Simulation summary

Compound; Symmetry; Case; Functional; Remark; Result; experiment
In3GaSe4; Pm, No. 6; 2D form, layer count 2; PBE+D3(BJ); doubtful; E_vac − E_CBM 4.44 eV; -
CsCl-type LiPb; -; (110) surface plane, film 9.9 angstroms in thickness; revPBE; -; workfunction 3.62 eV; -
SnGe; P63mc; (10-10) surface, 11.2 Å film, hydrogen-capped; DFT (PBEsol); -; E_vac − E_CBM 3.93 eV; -
bcc molybdenum; -; (110) surface plane, film 13.2 angstroms in thickness; revPBE; -; workfunction 4.41 eV; work function = 4.95 eV ((110) face)